formula & symmetry & system & measured & theory & remark & result \\
\hline
ScInAl$_{2}$O$_{6}$ & #146 & - & - & SevenNet-0 (machine-learned potential) & - & Hill shear modulus 86.34 GPa; Hill-averaged Young's modulus 221.7 GPa; elastic tensor component C$_{11}$ 340.1 GPa; elastic tensor component C$_{12}$ 152.7 GPa; elastic tensor component C$_{13}$ 93.59 GPa; elastic tensor component C$_{33}$ 228.1 GPa \\
KLaSn$_{2}$O$_{6}$ & #123 & - & - & PBE & - & Hill shear modulus 82.31 GPa; Hill-averaged Young's modulus 206.8 GPa; elastic tensor component C$_{11}$ 262.3 GPa; elastic tensor component C$_{12}$ 70.99 GPa; elastic tensor component C$_{13}$ 83.40 GPa \\
CoNi$_{2}$Cu$_{2}$ & #166 & - & - & PET-OMat-S (machine-learned potential) & - & Hill shear modulus 74.21 GPa; Hill-averaged Young's modulus 194.8 GPa; elastic tensor component C$_{11}$ 304.9 GPa; elastic tensor component C$_{12}$ 121.9 GPa; elastic tensor component C$_{13}$ 98.01 GPa; elastic tensor component C$_{33}$ 315.0 GPa \\
rutile TiO2 & P42/mnm & - & shear modulus = 112.4 GPa (rutile, ultrasonic), Young's modulus = 290 GPa (rutile), C11 = 271.4 GPa (rutile, single crystal, 298 K, adiabatic), C12 = 175 GPa (single crystal, 300 K), C13 = 149 GPa (rutile, single crystal, 293 K) & PBE & - & Hill shear modulus 109.1 GPa; Hill-averaged Young's modulus 278.4 GPa; elastic tensor component C$_{11}$ 258.2 GPa; elastic tensor component C$_{12}$ 169.4 GPa; elastic tensor component C$_{13}$ 147.1 GPa \\
B4SbP3 & P-43m & - & - & PET-OMAD-S (machine-learned potential) & - & Hill shear modulus 108.5 GPa; Hill-averaged Young's modulus 258.8 GPa; elastic tensor component C$_{11}$ 251.7 GPa; elastic tensor component C$_{12}$ 84.66 GPa; elastic tensor component C$_{44}$ 129.2 GPa; Voigt-Reuss-Hill Poisson ratio ν$_{VRH}$ 0.193 \\
InAl$_{2}$As$_{3}$ & #156 & lattice parameters set to GaAl$_{2}$As$_{3}$ values & - & PBEsol & - & Hill shear modulus 33.56 GPa; Hill-averaged Young's modulus 89.52 GPa; elastic tensor component C$_{11}$ 142.1 GPa; elastic tensor component C$_{12}$ 67.09 GPa; elastic tensor component C$_{13}$ 59.09 GPa \\
open-framework Si (Si24) & Cmcm & - & Si (Fd-3m): shear modulus = 68.9 GPa, Young's modulus = 161 GPa (polycrystal, approximate value), Poisson's ratio = 0.279, Vickers hardness = 12 GPa & GFN1-xTB (tight binding) & - & Hill shear modulus 33.36 GPa; Hill-averaged Young's modulus 86.64 GPa; relative energy ΔE vs. the lonsdaleite-type polymorph 108.7 meV atom⁻¹; Voigt-Reuss-Hill Poisson ratio ν$_{VRH}$ 0.299; Vickers hardness (empirical model) 5.037 GPa \\
Hf$_{2}$WNbO$_{8}$ & #65 & - & - & PET-OMat-S (machine-learned potential) & - & Hill shear modulus 83.98 GPa; Hill-averaged Young's modulus 221.3 GPa; Voigt-Reuss-Hill Poisson ratio ν$_{VRH}$ 0.318; longitudinal wave velocity of the polycrystalline aggregate 6.164 km/s; polycrystalline transverse sound velocity 3.186 km/s; Debye temperature derived from elastic moduli 454.7 K \\
bcc iron & - & bcc starting configuration & shear modulus = 82 GPa (α, 293 K), Young's modulus = 210 GPa (α, 293 K), C11 = 237 GPa (α, single crystal), C12 = 141 GPa (α, bcc, single crystal, 298 K), C44 = 117.83 GPa (single crystal, 300 K) & EAM (force field) & - & Hill shear modulus 80.08 GPa; Hill-averaged Young's modulus 209.0 GPa; elastic tensor component C$_{11}$ 241.2 GPa; elastic tensor component C$_{12}$ 147.2 GPa; elastic tensor component C$_{44}$ 114.4 GPa \\
indium antimonide & #186 & lattice parameters set to GaSb values & unstrained InSb (zincblende, F-43m): shear modulus = 24.2 GPa (isotropic polycrystal average), Young's modulus = 61.9 GPa (isotropic polycrystal average) & BLYP & - & Hill shear modulus 15.81 GPa; Hill-averaged Young's modulus 44.04 GPa; elastic tensor component C$_{11}$ 91.91 GPa; elastic tensor component C$_{12}$ 65.60 GPa; elastic tensor component C$_{13}$ 47.45 GPa; elastic tensor component C$_{33}$ 110.6 GPa \\
Rb$_{2}$NaBiCl$_{6}$ & #123 & - & - & PET-MAD-S 1.6 (machine-learned potential) & - & Hill shear modulus 9.43 GPa; Hill-averaged Young's modulus 24.70 GPa; elastic tensor component C$_{11}$ 59.38 GPa; elastic tensor component C$_{12}$ 10.43 GPa; elastic tensor component C$_{13}$ 7.41 GPa; elastic tensor component C$_{33}$ 33.39 GPa \\
Li$_{2}$AuGa & #216 & - & - & PET-MAD-S 1.6 (machine-learned potential) & - & Hill shear modulus 28.70 GPa; Hill-averaged Young's modulus 75.03 GPa; elastic tensor component C$_{11}$ 78.49 GPa; elastic tensor component C$_{12}$ 57.96 GPa; elastic tensor component C$_{44}$ 55.36 GPa; Voigt-Reuss-Hill Poisson ratio ν$_{VRH}$ 0.307 \\
In$_{4}$Ga$_{2}$P$_{3}$Sb$_{3}$ & #8 & - & - & MACE-MPA-0+D3(BJ) (machine-learned potential) & - & Hill shear modulus 23.33 GPa; Hill-averaged Young's modulus 61.62 GPa; Voigt-Reuss-Hill Poisson ratio ν$_{VRH}$ 0.321; Vickers hardness (empirical model) 3.523 GPa; longitudinal wave velocity of the polycrystalline aggregate 4.096 km/s; polycrystalline transverse sound velocity 2.105 km/s \\
ScAl3N4 & Pm-3m & - & - & PBEsol & - & Hill shear modulus 195.2 GPa; Hill-averaged Young's modulus 461.3 GPa; elastic tensor component C$_{11}$ 428.6 GPa; elastic tensor component C$_{12}$ 148.4 GPa; elastic tensor component C$_{44}$ 243.6 GPa \\
NaLiMn2S4 & Pm & - & - & MACE-MPA-0 (machine-learned potential) & - & Hill shear modulus 6.49 GPa; Hill-averaged Young's modulus 18.06 GPa; Voigt-Reuss-Hill Poisson ratio ν$_{VRH}$ 0.391; longitudinal wave velocity of the polycrystalline aggregate 3.776 km/s; polycrystalline transverse sound velocity 1.599 km/s; Debye temperature derived from elastic moduli 192.4 K \\
MnCoPt & #156 & - & - & MACE-MPA-0 (machine-learned potential) & doubtful & Hill shear modulus 70.66 GPa; Hill-averaged Young's modulus 185.6 GPa; Voigt-Reuss-Hill Poisson ratio ν$_{VRH}$ 0.314; longitudinal wave velocity of the polycrystalline aggregate 4.515 km/s; polycrystalline transverse sound velocity 2.353 km/s; Debye temperature derived from elastic moduli 330.0 K \\